{"compound": "tetragonal CsAuBr3 perovskite", "space_group": "#139", "experiment": "a = 7.759, c = 11.308 Å (tetragonal distorted perovskite, powder X-ray diffraction)", "method": "r2SCAN0", "lattice constant a [Å]": 7.859, "c [Å]": 11.498}
{"compound": "CeVO4", "space_group": "I41/amd", "method": "rVV10", "magnetic moment [μB/atom]": 0.17}
{"compound": "cesium mercury tin sulfide (Cs2HgSn3S8)", "space_group": "#19", "system": "based on the r²SCAN-rVV10 crystal structure", "experiment": "band gap = 2.72 eV (orthorhombic)", "method": "DD-r2SCANH with spin-orbit coupling", "calculated band-gap energy [eV]": 3.26}
{"compound": "CaTiSiO5", "space_group": "#15", "method": "PBE0", "calculated direct gap Eg^dir [eV]": 5.60}
{"compound": "H-phase Ti2CS", "experiment": "bulk modulus = 191 GPa (powder, 298 K, high-pressure XRD)", "method": "PET-MAD, Reuss's bound at 300 K, on a structure that the potential relaxed and DFT didn't", "bulk modulus K [GPa]": 147}
{"compound": "monazite-type CePO4", "method": "PBE0", "Ce spin moment [μB]": 0.95}
{"compound": "barium magnesium fluoride (BaMgF4)", "space_group": "#36", "experiment": "bulk modulus = 60.65 GPa (orthorhombic, 293 K, adiabatic, Hill average of single-crystal constants, ultrasonic pulse)", "method": "B3LYP", "bulk modulus K [GPa]": 60}
{"compound": "ferroelectric LiTaO3", "experiment": "volume = 10.56 Å³/atom (diffraction)", "method": "r2SCANh", "average volume per atom [Å^3/atom]": 10.4}
{"compound": "scheelite-type CaWO4", "method": "HSEsol", "remark": "the highest of several in any direction", "wavenumber of the LO mode at the zone centre [cm^-1]": 931}
{"compound": "Na3AlF6", "space_group": "P21/c", "method": "r²SCAN", "calculated direct gap Eg^dir [eV]": 7.96}
{"compound": "orthorhombic CsPbBr3", "space_group": "Pnma", "experiment": "volume = 39.66 Å³/atom (293 K, diffraction)", "method": "r2SCAN0", "average volume per atom [Å^3/atom]": 40.3}
{"compound": "cesium copper chloride (Cs2CuCl4)", "space_group": "#62", "experiment": "Cs2CuCl4 (I4/mmm): saturation moment per atom = 0.1457 μB (along c, 2 K, magnetometry)", "method": "r2SCAN+D3", "magnetic moment [μB/atom]": 0.14}
{"compound": "Li2WO3(TeO3)", "space_group": "#14", "method": "optB86b-vdW", "formation energy [eV/atom]": -2.01}
{"compound": "zinc telluride (ZnTe)", "experiment": "band gap = 2.26 eV (298 K)", "method": "HSE06", "calculated direct gap Eg^dir [eV]": 2.15}
{"compound": "Y-124 (Ba2YCu4O8)", "experiment": "bulk modulus = 108.4 GPa (powder, synchrotron X-ray diffraction in helium at room temperature)", "method": "revPBE+D3, Reuss's bound, as under hydrostatic pressure", "bulk modulus K [GPa]": 104}
{"compound": "intermetallic UAl3", "space_group": "#221", "experiment": "a = 4.287 Å (cubic)", "method": "PBE+D3", "lattice constant a [Å]": 4.220}
{"compound": "zirconium chloride (ZrCl3)", "space_group": "#193", "experiment": "ZrCl3 (C2/m): volume = 40.84 Å³/atom (diffraction)", "method": "rev-vdW-DF2", "average volume per atom [Å^3/atom]": 26.4}
{"compound": "Pd3P2S8", "space_group": "#164", "system": "based on the r²SCAN-rVV10 crystal structure", "method": "r2SCANh", "calculated direct gap Eg^dir [eV]": 2.56}
{"compound": "scheelite ZrGeO4", "method": "r2SCAN+D3", "calculated band-gap energy [eV]": 4.64}
{"compound": "gallium nitride (GaN)", "experiment": "highest zone-centre phonon = 692 cm⁻¹ (300 K, inelastic x-ray scattering)", "method": "HSE06+D3", "remark": "without LO-TO splitting", "highest optical phonon frequency at Γ [cm^-1]": 727}
{"compound": "dimorphite (As4S3)", "experiment": "a = 11.21, b = 9.9, c = 6.58 Å (diffraction, on the paper's own axes)", "method": "r2SCAN+D3", "lattice constant a [Å]": 9.147, "unit-cell parameter b [Å]": 7.947, "c [Å]": 10.202}
{"compound": "Sr2YTaO6", "space_group": "P21/c", "method": "GGA-PBEsol", "formation energy [eV/atom]": -3.26}
{"compound": "rock-salt NbC", "space_group": "Fm-3m", "experiment": "volume = 11.16 Å³/atom (diffraction)", "method": "BEEF-vdW", "average volume per atom [Å^3/atom]": 11.3}
{"compound": "K3SmGa3B12S12I", "space_group": "#182", "method": "vdW-DF3-opt2", "formation energy [eV/atom]": -0.83}